Computed values

GGA-PBEsol predicts that GaIn3PSb3 [Pmm2, #25] (+0.75% (001) biaxial strain) has a volume of 30.9 Å3/atom.
r²SCAN predicts that SnMgN2 [R3m, #160] (ε_[0001] = +3%, uniaxial) has a volume of 14.4 Å3/atom.
MACE-MPA-0 (machine-learned potential) predicts that AlAuNi2Sb2 [R3m, #160] (-2.4% (0001) biaxial strain) has a volume of 18.0 Å3/atom.
GGA-PBEsol predicts that Ru4NbTa3 [Pmmm, #47] has a volume of 15.5 Å3/atom.
GGA-PBEsol predicts that Fe2LiNaF6 [Amm2, #38] (ε_[001] = +2%, uniaxial) has a volume of 10.7 Å3/atom.
CHGNet 0.3.0 (machine-learned potential) gives ZnHg4Se5 [R3m, #160] (-1% (0001) biaxial strain) a volume of 29.1 Å3/atom.
GGA-PBEsol gives ZrHfO4 [Pmmn, #59] a volume of 10.9 Å3/atom.
GGA-PBE predicts that AlInNSb [Pmm2, #25] has a volume of 21.4 Å3/atom.
vdW-DF-cx predicts that CrCoO3 [R3c] (remark: not the ground state) has a volume of 9.0 Å3/atom.
GGA-PBE gives Sr2RuNbO6 [P4/mmm] (+2% biaxial strain in the (001) plane) a volume of 13.4 Å3/atom.
PET-MAD-S 1.6 (machine-learned potential) predicts that Ca3SiS [P3m1] (at 2 GPa) has a volume of 26.1 Å3/atom.
GGA-PBE gives SnTaCa2O6 [P4/mmm, #123] a volume of 14.2 Å3/atom.
r²SCAN predicts that MoWSi4 [Cmme, #67] has a volume of 13.4 Å3/atom.
PET-MAD-S 1.6 (machine-learned potential) predicts that TaLaO4 [I-4m2, #119] (ε_[110] = +1%, uniaxial) has a volume of 16.2 Å3/atom. As measured, unstrained TaLaO4 (Cmc21) has a volume of 13.70 Å³/atom (diffraction).
PBE+D3 predicts that Al6GaN7 [R3m, #160] (pressure: 10 GPa) has a volume of 10.2 Å3/atom.
MACE-MPA-0 (machine-learned potential) gives Sn2MgCaSrBaO8 [P3m1, #156] a volume of 15.6 Å3/atom.
MACE-MPA-0 (machine-learned potential) predicts that Nb2AsP [Imm2] (-1% biaxial strain in the (100) plane) has a volume of 16.3 Å3/atom.
GGA-PBE predicts that V4CP2 [P-62m, #189] has a volume of 11.8 Å3/atom.
GGA-PBE predicts that NbHfO4 [R-3m, #166] has a volume of 10.8 Å3/atom.
GGA-PBEsol predicts that Ga3Al3N4P2 [Cm] has a volume of 13.5 Å3/atom.
optB88-vdW gives Cu3SiTe [Pmmm, #47] a volume of 18.2 Å3/atom.
GFN1-xTB (tight binding) gives rutile TiO2 [P42/mnm, #136] (ε_[001] = +0.75%, uniaxial) a volume of 9.3 Å3/atom. Measurements on unstrained TiO2 (P42/mnm) find a volume of 10.41 Å³/atom (diffraction).
DFT-LDA gives Sn4C3Ge [P3m1, #156] a volume of 18.4 Å3/atom.
GGA-PBEsol predicts that AgCuI2 [P3m1] has a volume of 29.9 Å3/atom.